trigonal MoW3S2Se6 [P3m1]; GFN1-xTB (tight binding); average volume per atom: 18.5 Å3/atom
tetragonal Mn4DyP2 [P42/mnm]; DFT-PBE; cell length a: 7.012 Å; unit cell dimension c: 3.692 Å
wurtzite HgS, -3.6% uniaxial strain parallel to [11-20]; DFT-PBE; energy relative to the unstrained structure: 4.813 meV/atom; uniaxial stress (tension positive): -1.556 GPa
Li3Bi [P63/mmc], -1.6% uniaxial strain along [0001]; GW (G0W0 from PBE); calculated direct band gap: 1.497 eV
orthorhombic ordered Ga0.75Al0.25N [Pmc21], +3% uniaxial strain parallel to [100]; DFT-PBE; cell length a: 3.291 Å; b lattice parameter: 10.96 Å; unit cell dimension c: 5.169 Å; volumetric mass density: 5.205 g/cm3; mean distance to the closest neighbouring atom: 1.942 Å; distance from nitrogen to the closest atom in its first coordination shell: 1.901 Å
rhombohedral CoRuMo2Ta4 [R-3m], (0001) plane strained biaxially by +2%; DFT-r2SCAN; average DOS within approximately ±0.2 eV of the Fermi level: 0.342 states/eV per atom; spin polarization ratio near the Fermi energy: 41.73 %; largest local spin magnetic moment μ_spin: 1.504 μ_B
cubic ScNi [Pm-3m], (001) plane strained biaxially by -1.5%; DFT (LDA) (remark: doubtful); energy relative to the unstrained structure: 4.552 meV/atom
trigonal ordered MoSe1.5Te0.5 [P3m1], -0.5% uniaxial strain parallel to [11-20]; DFT (LDA); average volume per atom: 20.5 Å3/atom
HfZr2WF12 [R-3m], +0.75% uniaxial strain along [1-100]; DFT (LDA); average volume per atom: 16.4 Å3/atom
orthorhombic Cd4PbSe5 [Imm2], (010) plane strained biaxially by -0.75%; HSE06@PBE; calculated direct band gap: 1.991 eV
rhombohedral ordered Hg0.5Zn0.5S [R3m]; PBE+D3(BJ); C33: 120.1 GPa; C44: 18.70 GPa; Hill-averaged Poisson ratio: 0.355; v_L (polycrystal): 3.900 km s⁻¹; polycrystalline transverse sound velocity: 1.851 km s⁻¹; Debye characteristic temperature from elastic data: 219.1 K
ScSbSe2Te, ultrathin sheet; DFT-PBEsol; hole effective mass m_h* harmonically averaged over directions: 0.387 m0
VHfS4, ultrathin sheet, under an in-plane biaxial strain of +2%; DFT-PBEsol; workfunction: 5.90 eV
rhombohedral Bi2Co2BaO8 [R-3]; PBE+U; average volume per atom: 15.8 Å3/atom
In2TeS [Ima2], +2.4% biaxial strain in the (001) plane, other dimensions held; PET-MAD-S 1.6 (machine-learned potential); energy relative to the unstrained structure: 5.162 meV/atom; average in-plane normal stress (+ tensile, − compressive): 1.079 GPa
cubic BaSnO3 [Pm-3m]; DFT-PBEsol; average volume per atom: 14.0 Å3/atom [measured: volume = 13.87 Å³/atom (diffraction)]